Calculated properties

## beta-SbO2 (space group C2/c, monoclinic)
DFT (PBE) results
calculated electronic band gap: 1.75 eV
experiment: SbO2 (phase not stated): optical gap 2.95 eV (UV spectroscopy)

## hexagonal TaCu5 (space group P6322, hexagonal)
rSCAN results
remark: doubtful: it includes the strain energy of another functional's geometry
E_f: 0.18 eV per atom

## rhombohedral NbMoAl10 (space group R-3, rhombohedral), -3% uniaxial deformation along [0001]
DFT (PBEsol) results
calculated electronic band gap: 0.00 eV

## trigonal Te, biaxially strained by -0.75% in the (0001) plane
PBE+D3(BJ) results
wavenumber of the lowest-lying optical phonon at the Brillouin zone centre (negative if imaginary): 80.21 1/cm

## B2 YZn (space group Pm-3m), -1% biaxial strain in the (111) plane
PET-MAD-S 1.6 (machine-learned potential) results
remark: without LO-TO splitting
maximum zone-center phonon frequency (no LO-TO splitting): 150 1/cm

## zinc-blende Si0.5Sn0.5
HSE06 hybrid DFT results
calculated lowest direct bandgap: 1.451 eV

## Ag2CuAl (space group P4/mmm)
DFT (PBE) results
electronic density of states near the Fermi level (within about 0.2 eV): 0.285 states/eV per atom
mean Fermi velocity ⟨v_F⟩: 11.00 10⁵ m/s

## AgCuVO3 (space group Pnna)
PBE+U results
lattice parameter a: 5.399 Å
lattice parameter b: 6.006 Å
cell length c: 8.539 Å

## monoclinic Zn2As3I (space group C2/c, monoclinic)
DFT (PBE) results
lattice parameter a: 8.083 Å
lattice parameter b: 9.371 Å
cell length c: 7.812 Å
density: 5.498 g/cm3
average nearest-neighbor distance: 2.534 Å
interaxial angle β in the conventional cell: 99.93 °

## GeWO5 (space group I4mm), at 2 GPa
DFT (PBE) results
volume change: -1.525 %

## trigonal IrCo2 (space group P-3m1, trigonal)
DFT (PBEsol) results
electronic density of states near the Fermi level (within about 0.2 eV): 0.954 states/eV per atom
electron spin polarization in an energy window around E_F: -19.50 %
maximum local spin moment: 1.650 μ_B

## rhombohedral GaAlAsSb (space group R3m, rhombohedral)
PET-MAD-S 1.6 (machine-learned potential) results
atomic volume: 25.8 Å^3/atom

## monoclinic ordered NiSi0.25Ge0.75 (space group Pm, monoclinic), at a pressure of 1.5 GPa
DFT (PBEsol) results
lattice parameter a: 5.236 Å
lattice parameter b: 3.431 Å
cell length c: 5.653 Å
density: 7.861 g/cm3
average nearest-neighbor distance: 2.305 Å
min. Ni–1NN distance: 2.257 Å

## fcc Rh
DFT (PBEsol) results
bulk modulus: 292 GPa
experiment: bulk modulus 276 GPa (fcc, 298 K, annealed)

## monoclinic ordered In0.75Ga0.25Se (space group Cm, monoclinic), +2.4% uniaxial deformation along [010]
PET-OMat-S+D3(BJ) (machine-learned potential) results
E(ε) − E(0): 2.740 meV/atom
longitudinal stress in uniaxial tension (+) or compression (−): 1.288 GPa

## CoTiO2Br2, 2D sheet
WC results
net magnetization: 0.49 Bohr magnetons per atom

## InBeN (space group P21/c)
DFT (PBEsol) results
density: 5.801 g/cm3
average nearest-neighbor distance: 1.877 Å
lattice parameter a: 6.090 Å
lattice parameter b: 5.032 Å
cell length c: 5.869 Å
interaxial angle β in the conventional cell: 118.6 °

## Pt4SiHf3 (space group Pm)
DFT (PBEsol) results
atomic volume: 17.4 Å^3/atom

## trigonal ordered ZnS0.5Se0.5 (space group P3m1, trigonal), biaxially strained by +3% in the (0001) plane
DFT (PBEsol) results
lattice parameter a: 3.997 Å
cell length c: 6.265 Å
density: 4.631 g/cm3
average nearest-neighbor distance: 2.377 Å
min. Zn–1NN distance: 2.330 Å
distance from Zn to its farthest first-shell neighbor: 2.455 Å

## monoclinic HfTi2VO8 (space group P2, monoclinic), biaxially strained by +1.6% in the (010) plane
DFT (PBEsol) results
maximum local spin moment: 0.713 μ_B
E(ε) − E(0): 5.861 meV/atom
average in-plane normal stress (+ tensile, − compressive): 5.613 GPa

## hexagonal InSn2N (space group P63/mmc, hexagonal)
PET-OMAD-S (machine-learned potential) results
atomic volume: 20.3 Å^3/atom

## tetragonal Y2Ti2O5S2 (space group I4/mmm, tetragonal), at a pressure of 8 GPa
DFT (PBEsol) results
remark: doubtful
orientationally averaged electronic relative permittivity ε_r,∞: 6.921
directionally averaged long-wavelength refractive index: 2.631

## orthorhombic CoFe (space group Imma, orthorhombic), biaxially strained by +0.8% in the (001) plane
DFT (PBEsol) results
calculated electronic band gap: 0.00 eV
experiment: unstrained CoFe (phase not stated): band gap 0 eV (metallic, no gap)

## tetragonal Be12Co (space group I4/mmm, tetragonal)
DFT (PBE) results
density: 2.652 g/cm3
average nearest-neighbor distance: 2.125 Å
lattice parameter a: 7.153 Å
cell length c: 4.089 Å
average Co-site bond length (20 nearest neighbors): 2.605 Å
experiment: density 2.493 g/cm³ (X-ray density), a = 7.237, c = 4.249 Å (ThMn12 type)

## fcc Ir, biaxially strained by +0.75% in the (111) plane
GFN1-xTB (tight binding) results
atomic volume: 15.4 Å^3/atom
experiment: unstrained Ir (Fm-3m): volume 14.15 Å³/atom (diffraction)

## hexagonal GaAl2BN4 (space group P-6m2, hexagonal)
PBE+D3(BJ) results
atomic volume: 12.0 Å^3/atom

## α-quartz SiO2 (space group P3221), +1% biaxial strain in the (0001) plane
HSE06@PBE results
calculated lowest direct bandgap: 8.049 eV
experiment: unstrained SiO2 (P42/mnm): optical gap 8.75 eV (single crystal, 290 K, optical absorption threshold)

## Cr3Ge (space group Cmmm)
DFT (PBEsol) results
electronic density of states near the Fermi level (within about 0.2 eV): 0.882 states/eV per atom
mean Fermi velocity ⟨v_F⟩: 3.136 10⁵ m/s
energy per atom referenced to the Pm-3m structure: 52.87 meV/atom

## cubic Ti6Co8Ni8Ge7 (space group Fm-3m, cubic)
DFT (PBE) results
E_f: -0.43 eV per atom

## orthorhombic YTaO4 (space group Pmma, orthorhombic)
r2SCAN meta-GGA results
atomic volume: 22.1 Å^3/atom
experiment: YTaO4 (P2/c): volume 12.21 Å³/atom (diffraction)

## Mo5B2Si (space group I4/mcm)
PET-OMAD-S (machine-learned potential) results
atomic volume: 12.4 Å^3/atom
experiment: volume 12.47 Å³/atom (diffraction)

## CrFe3Ge8 (space group C222)
SevenNet-0 (machine-learned potential) results
remark: doubtful: it relaxed to a cell whose proportions differ from the given one's by over 8%
E_f: -0.08 eV per atom